DFT results

rhombohedral graphite (C) (space group R-3m), at 4.5 GPa by GFN1-xTB (tight binding) -> lowest zone-center optical phonon frequency (negative if imaginary) 752.7 1/cm
Lu₂RuNi₃ (space group R-3m, No. 166) by r2SCAN+rVV10 -> heat of formation -0.43 eV atom⁻¹
W₂NbSi₆ (space group Fmmm, No. 69) by DFT-PBEsol -> cell volume per atom 13.7 Å³ per atom
RbMgH₂F (space group P4/mmm, No. 123), uniaxially strained by +2.25% along [110] by DFT-r2SCAN -> lowest zone-center optical phonon frequency (negative if imaginary) 148.4 1/cm, ⟨ε∞⟩ 2.853, mean long-wavelength refractive index 1.689
Ba₃Sc₂Cu₂O₅Se₂ (space group I4/mmm, No. 139) by DFT-HSE06 -> heat of formation -2.55 eV atom⁻¹
RuAsP (space group Pmn21) by BEEF-vdW -> heat of formation -0.44 eV atom⁻¹
In₂S₂Se (space group I4₁md, No. 109) by DFT-r2SCAN -> lowest zone-center optical phonon frequency (negative if imaginary) 36.55 1/cm, lattice thermal conductivity at 300 K, averaged over x, y and z 1.700 W m⁻¹ K⁻¹, basal-plane (⊥ c) lattice thermal conductivity at T = 300 K 1.755 W m⁻¹ K⁻¹, lattice thermal conductivity in the c direction at 300 K 1.592 W m⁻¹ K⁻¹, lattice thermal conductivity (κxx + κyy + κzz)/3 at 300 K with one isotope per element 1.708 W m⁻¹ K⁻¹
zincblende zinc sulfide (space group F-43m, No. 216), +0.8% (110) biaxial strain by Stillinger-Weber (force field) -> lowest zone-center optical phonon frequency (negative if imaginary) 469.4 1/cm
Ba2NH (space group P-3m1) by DFT-r2SCAN -> heat of formation -0.68 eV atom⁻¹
Sc₂InAlN₄ (space group C2/m, No. 12) by DFT-r2SCAN -> cell volume per atom 11.0 Å³ per atom
Ba2SeS2 (space group C2/m) by RPA@r2SCAN (remark: doubtful: it includes the strain energy of another functional's geometry) -> Ba₂Se₃–Ba₂S₃ mixing energy (P-1 endmembers as reference) -45.49 meV per atom
VNbMo₆ (space group Amm2, No. 38) by PET-OMAD-S (machine-learned potential) -> K0 236 GPa
Rb₂KTlI₄ (space group P2/m, No. 10) by PET-MAD-S 1.6 (machine-learned potential) -> cell volume per atom 47.3 Å³ per atom
V₂Ni (space group Fmmm, No. 69), +1% (010) biaxial strain by DFT-r2SCAN (remark: without LO-TO splitting) -> highest optical phonon frequency at Γ 289 1/cm
NiCu₂Zn (space group Fm-3m, No. 225) by DFT-PBEsol -> lowest zone-center optical phonon frequency (negative if imaginary) 179.7 1/cm
YAsO₃ (space group R3m, No. 160) by DFT (LDA) -> heat of formation -2.58 eV atom⁻¹
TaV₂C₃ (space group P4/nmm, No. 129) by DFT-r2SCAN -> DOS within ~0.4 eV of EF 0.507 states/eV per atom
In₄SbN₃ (space group P-43m, No. 215) by DFT-r2SCAN -> theoretical energy band gap 0.00 eV
MnCo₂Sn₃ (space group Cmmm, No. 65), -1% (100) biaxial strain by DFT-r2SCAN -> magnetization M 0.74 Bohr magnetons per atom
ordered Cd₀.₄Hg₀.₆Se (space group R3m, No. 160) by DFT-PBEsol -> lowest zone-center optical phonon frequency (negative if imaginary) 17.83 1/cm
ordered Sr₀.₅Ca₀.₅S₃ (space group P-4, No. 81) by BEEF-vdW -> heat of formation -1.07 eV atom⁻¹
SnGe3S4 (space group Pm), +2.4% biaxial strain in the (001) plane by GW (G₀W₀@HSE06) -> theoretical energy band gap 1.86 eV; vs experiment: Ge0.75Sn0.25S (Pnma): band gap 1.4 eV (nanostructure, diffuse reflectance)
ruthenium tetroxide (space group C2/c, No. 15), pressurized to 1.5 GPa by r2SCAN+D3(BJ)-ATM+SOC -> cell volume per atom 13.8 Å³ per atom
NbRuCo₂ (space group P4/mmm, No. 123) by LDA (VWN) -> DOS within ~0.2 eV of EF 1.042 states/eV per atom, average vF 3.316 10⁵ m/s